DFT results

| crystal | symmetry | case | theory | remark | result | experiment |
|---|---|---|---|---|---|---|
| In7NP3As3 | R3m, rhombohedral | - | r2SCAN | - | unit-cell edge length a 4.153 angstrom; unit-cell edge length c 71.35 angstrom; calculated density 5.309 g/cm³; average nearest-neighbor distance 2.498 angstrom | - |
| BeSiAs2 | Pna21, orthorhombic | - | HISS | - | cell volume per atom 19 Å³ per atom | - |
| Li2ScTlS2Se2 | P1, triclinic | -1.5% uniaxial strain along [010] | PBEsol | - | cell volume per atom 24 Å³ per atom | - |
| CaCu2Zn2B | P4/mmm, tetragonal | - | HSE06 | - | cell volume per atom 15 Å³ per atom | - |
| LaRu2SiAs | I4mm | at 6 GPa | PET-MAD-S 1.6 (machine-learned potential) | - | softest optical mode frequency at q = 0 (negative if unstable) 110.0 cm⁻¹ | - |
| CaCd3O4 | Pm-3m, cubic | - | WC | - | density of states within about 0.2 eV of the Fermi energy 0.110 states/eV per atom | - |
| Sr3CaSe8 | P2, monoclinic | - | SCAN | doubtful | electron effective mass m* 0.19 m_e | - |
| Mn2GeS4 | I-42m, tetragonal | - | r2SCAN | doubtful: it relaxed to a cell whose proportions differ from the given one's by over 8% | total magnetic moment per atom 0.0 μB/atom | - |
| SO2 | Fdd2, orthorhombic | - | PET-OMAD-S (machine-learned potential) | - | cell volume per atom 22 Å³ per atom | SO2 (Aea2): volume 18.45 Å³/atom (143 K, diffraction) |
| GaS | Pnnm | -1% uniaxial strain along [100] | PBEsol | - | calculated minimum direct band gap 2.149 eV | unstrained GaS (hexagonal layered, P63/mmc): smallest direct gap 3.1 eV |
| Ba3Lu4O9 | R3, rhombohedral | +2.25% shear strain between [1-100] and [0001] | r2SCAN | without LO-TO splitting | top zone-centre optical mode 686 cm⁻¹ | - |
| ScPtRh2 | P4/mmm, tetragonal | at 10 GPa | r2SCAN | - | cell volume per atom 14 Å³ per atom | - |
| CdCu2O3 | Pmmn | - | MACE-MPA-0 (machine-learned potential) | - | maximum phonon frequency at Γ (simulation cell) 514.4 cm⁻¹ | - |
| Hf3SeS5 | R3, rhombohedral | - | optPBE-vdW | - | orientationally averaged effective hole mass (harmonic average) 0.800 m_e | - |
| AgCuGa2O4 | P-6m2, hexagonal | -3.6% biaxial strain in the (0001) plane | HSE06 | - | unit-cell edge length a 2.882 angstrom; unit-cell edge length c 12.05 angstrom; calculated density 7.180 g/cm³; average nearest-neighbor distance 1.938 angstrom; shortest Ga–X distance (X in the first shell) 1.960 angstrom; d_max from Ga to its first coordination shell 1.961 angstrom | - |
| RbAgBr2 | R-3m, rhombohedral | - | r2SCAN0+SOC | - | calculated band gap Eg 4.5 eV | - |